Calculated properties

HgBr2 in No. 36 by DFT (LDA) (remark: doubtful: it relaxed to a cell whose proportions differ from the given one's by over 8%) -> volume per atom 27.7 A^3/atom [expt.: volume = 32.73 Å³/atom (diffraction)]
Ba2LaSbO6 in Fm-3m by SevenNet-l3i5 (machine-learned potential) -> volume per atom 16.7 A^3/atom
Ni8Bi2P in No. 71 by DFT-PBEsol -> volume per atom 13.2 A^3/atom
ordered InBr0.8I0.2 in No. 12 by DFT-PBEsol -> volume per atom 34.7 A^3/atom
ordered In0.875Ga0.125Te0.375Se0.625 in No. 156 by rev-vdW-DF2 -> volume per atom 31.7 A^3/atom
Ir3Al in No. 140, +1% biaxial strain in the (001) plane by SG4 -> volume per atom 14.0 A^3/atom
Sc4PSe3 in No. 139 by AM05 -> volume per atom 19.4 A^3/atom
RbCoC4O4 in No. 82 by DFT-PBEsol -> volume per atom 17.8 A^3/atom [expt.: RbCoC4O4 (C2/c): volume = 19.09 Å³/atom (diffraction)]